formula & space group & system & measured & method & remark & result \\
\hline
fcc Zn & - & (001) surface plane, d$_{slab}$ = 9.6 Å & Zn (P63/mmc): work function = 4.33 eV (relatively uncertain value, photoemission) & DFT-PBE & - & E$_{vac}$ − E$_{F}$ 4.45 eV \\
tetragonal Ba$_{2}$TiNbO$_{6}$ & P4/mmm, #123 & - & - & vdW-DF & doubtful: it includes the strain energy of another functional's geometry & formation enthalpy -3.28 eV per atom \\
ZnPb3 & Pm-3m & - & - & MACE-MPA-0 (machine-learned potential) & - & atomic volume 28.5 Å³/atom \\
beta-ZrNBr & - & free-standing 2D crystal, 1L & - & PBE+D3(BJ) & - & conduction-band effective mass 0.58 m₀ \\
trigonal Ti$_{2}$SSe$_{2}$Te & P3m1, #156 & point defect Fe$_\text{Ti}$ (next to 3 Se and 3 Te), on 1 of 8 sublattice sites & - & rev-vdW-DF2 & - & electronic DOS in a window of about ±0.4 eV centered on the Fermi energy 0.614 states/eV per atom \\
orthorhombic SrHfTe$_{6}$ & Amm2, #38 & free-standing 2D crystal, 1L & - & r²SCAN+D3(BJ)-ATM & doubtful & E$_{vac}$ − E$_{F}$ 4.53 eV \\
monoclinic In$_{2}$Ga$_{4}$PAs$_{5}$ & Pm, #6 & - & - & DFT-PBE & - & average nearest-neighbor distance around As (CN = 4) 2.549 Å \\
orthorhombic SrZrTe$_{6}$ & Amm2, #38 & - & - & vdW-DF-C09 & - & atomic volume 29.8 Å³/atom \\
HfZrO4 & Pmmn & (100) surface, 3.6 Å film & - & MACE-MPA-0 (machine-learned potential) & - & specific surface energy 0.82 J/m^2 \\
Ga2AlBN2P2 & Pm & - & - & DFT-PBEsol & - & Hill shear modulus 78.69 GPa; Hill-averaged Young's modulus 197.7 GPa; maximum zone-centre vibrational frequency of the computational cell 830.1 cm-1; enthalpy of mixing ΔH$_{mix}$ from the Pmn21 end members GaAlNP and GaBNP 65.45 meV atom⁻¹; Voigt-Reuss-Hill Poisson ratio ν$_{VRH}$ 0.256; empirical Vickers hardness estimate 11.88 GPa \\
hexagonal MoPI & P6$_{3}$mc, #186 & point defect Te$_\text{I}$, on 1 of 8 sublattice sites & - & rev-vdW-DF2 & - & ΔE$_{sub}$ -0.27 eV \\
BCT-ZnO & - & (100) surface plane, d$_{slab}$ = 5.5 Å & ZnO (wurtzite, P63mc): electron affinity = 4.35 eV & DFT (LDA) & - & conduction band minimum below the vacuum level 3.89 eV \\
chalcopyrite ZnSnAs$_{2}$ & - & (110) surface plane, d$_{slab}$ = 8.3 Å & bulk ZnSnAs2 (I-42d): band gap = 0.7 eV (polycrystal, thermal gap from Arrhenius slope of high-temperature conductivity) & DFT-HSE06 & - & calculated VBM–CBM gap 1.02 eV \\
GeSSe & P3m1 & - & - & PBE+D3(BJ) & - & formation enthalpy -0.25 eV per atom \\
SiGe5N8 & Pm & neutral Ge vacancy (site 3 of 5), 28-atom cell & - & HSE03 & - & calculated largest energy gap near the Fermi level 1.221 eV; calculated occupied-unoccupied gap 0.232 eV; total magnetic moment per cell 4 Bohr magnetons; largest local spin magnetic moment μ$_{spin}$ 0.619 Bohr magnetons \\
Sn2CGe & P-4m2 & neutral C vacancy, 32-atom cell, from the pure elements & - & DFT-PBE & - & energy of formation -1.84 eV \\
triclinic Si$_{6}$C$_{5}$Ge & P1, #1 & neutral point defect Si$_\text{C}$ (site 4 of 5), 24 atoms per supercell & - & DFT (LDA) & - & electronic DOS in a window of about ±0.4 eV centered on the Fermi energy 0.098 states/eV per atom \\
orthorhombic Cr$_{2}$SbBr$_{2}$I & Pmm2, #25 & free-standing 2D crystal, N = 2 layers & - & HSE03 & doubtful: this k-mesh is coarse for a metal & E$_{vac}$ − E$_{F}$ 5.47 eV \\
rhombohedral TaNbCN & R3m, #160 & neutral point defect V$_\text{N}$, supercell size: 28 atoms, reference: pure elements & - & DFT-PBEsol & - & energy of formation 1.56 eV \\
TiWAl6 & C2/m & neutral Al vacancy (next to 8 Al, 3 Ti and 1 W), 24-atom cell, from the pure elements & - & PET-OMat-S (machine-learned potential) & - & energy of formation 1.93 eV \\
tetragonal Ba$_{2}$Sr$_{2}$HfZr$_{3}$O$_{12}$ & P4mm, #99 & - & - & DFT-PBEsol & doubtful & hole effective mass (harmonic mean over directions) 1.201 m₀ \\
demicheleite-(Cl) (BiSCl) & - & point defect Ge$_\text{Bi}$, on 1 of 8 sublattice sites & - & PBE+D3(BJ) & - & total magnetic moment per cell 0.998 Bohr magnetons; largest local spin magnetic moment μ$_{spin}$ 0.250 Bohr magnetons \\
monoclinic MgCd$_{2}$TeS$_{2}$ & Cc, #9 & - & - & PBE+D3(BJ) & doubtful: it includes the strain energy of another functional's geometry & formation enthalpy -0.82 eV per atom \\
Al$_{2}$O$_{3}$ & - & (100) surface slab, thickness ≈ 12 Å & - & DFT-PBEsol & - & lattice parameter a 2.930 Å; b-axis lattice constant 5.655 Å; average nearest-neighbor distance ⟨d$_{NN}$⟩ 1.792 Å; vertical height h between the lowest and highest atoms 9.578 Å \\